Simulation summary

- NaAgLiSb [P63mc], (0001) biaxial strain, ε = +1%: r2SCAN atomic volume 22.4 Å³ per atom
- potassium tetrachlorozincate [I4/mmm]: DD-r2SCANH calculated minimum direct band gap 7.208 eV
- Ca3Al2GaSi2TaO14 [C2]: r2SCAN (remark: doubtful) mh* (harmonic average over directions) 3.312 m_e
- ScGa [P21/m]: HSE06 atomic volume 20.1 Å³ per atom; vs measured: ScGa (Cmcm): volume = 19.98 Å³/atom (diffraction)
- 3R-MoSe2 [R3m], +1% uniaxial strain along [1-100]: LDA frequency of the lowest Γ-point optical mode (negative values denote imaginary frequencies) 167.2 cm^-1
- K3RbPd2O4 [Cm]: r2SCAN+D3(BJ) (remark: doubtful: it includes the strain energy of another functional's geometry) excess enthalpy over a mechanical mixture of Immm Rb2PdO2 and Immm K2PdO2 5.551 meV atom⁻¹
- PbSiO3 [Pm-3m], -1.5% biaxial strain in the (001) plane: rMS-RPBEl strain energy per atom 3.922 meV atom⁻¹, mean in-plane stress σ∥ (positive = tensile) -3.881 GPa
- K4SnGeSe2Te2 [Pm]: PBEsol transverse elastic wave velocity in the polycrystal 1.444 km/s, Debye characteristic temperature from elastic data 144.7 K
- Sr3AsClBr2 [P4/mmm]: PBEsol C13 8.43 GPa, C33 80.07 GPa, C44 13.70 GPa, Poisson's ratio (Hill) 0.241, longitudinal wave velocity of the polycrystalline aggregate 3.984 km/s, transverse elastic wave velocity in the polycrystal 2.327 km/s
- ordered Cd0.25Zn0.75S [P-4m2]: r2SCAN frequency of the lowest Γ-point optical mode (negative values denote imaginary frequencies) 55.63 cm^-1, average ε∞ 5.478, directionally averaged long-wavelength refractive index 2.341, Δn (ne − no) 0.015
- Gd3ScS [Pm-3m]: TM net magnetic moment μ 4.65 μB per atom
- GeBiSe3 [R-3], lattice fixed to that of SiBiSe3: rev-vdW-DF2 calculated minimum direct band gap 0.194 eV
- K2Mg2Si2O7 [P-31m]: evGW@r2SCAN calculated energy band gap 9.07 eV
- SrMnSnSb [Cmcm]: HISS atomic volume 29.8 Å³ per atom
- Rb2HOBr [P21/m], +0.5% [001] uniaxial strain: PBEsol frequency of the lowest Γ-point optical mode (negative values denote imaginary frequencies) 33.10 cm^-1, average ε∞ 2.607, directionally averaged long-wavelength refractive index 1.615
- MgScTiCSn [Pmmm], +2.25% [010] uniaxial strain: HSE06 DOS within ~0.2 eV of EF 0.394 states/eV per atom, strain energy per atom 4.622 meV atom⁻¹, applied uniaxial stress (σ > 0 for tension) 3.875 GPa
- CrAlCl6 [R-3]: PBEsol frequency of the lowest Γ-point optical mode (negative values denote imaginary frequencies) 114.3 cm^-1
- CsZnBiBr6 [P312]: LDA atomic volume 36.3 Å³ per atom
- monteponite (cadmium oxide), (001) biaxial strain, ε = +0.8%: HSE06 calculated energy band gap 0.83 eV; vs measured: unstrained CdO (Fm-3m): optical gap = 2.5 eV (direct)
- BaSn2Te3 [C2/c]: r2SCAN E_form -0.80 eV atom⁻¹
- ordered Ge0.5Si0.5O2 [Cmmm]: B1WC calculated minimum direct band gap 4.918 eV
- RbNaIn2Br4 [P2/m]: HSE06 calculated minimum direct band gap 3.072 eV, Hill shear modulus 6.61 GPa, Young's modulus E in the Hill approximation 17.40 GPa, Poisson's ratio (Hill) 0.317, longitudinal wave velocity of the polycrystalline aggregate 2.568 km/s, transverse elastic wave velocity in the polycrystal 1.330 km/s
- LuInTe2 [R3m]: HSE06 calculated energy band gap 0.47 eV
- Al5Sb3As2 [Cm]: r2SCAN mh* (harmonic average over directions) 0.234 m_e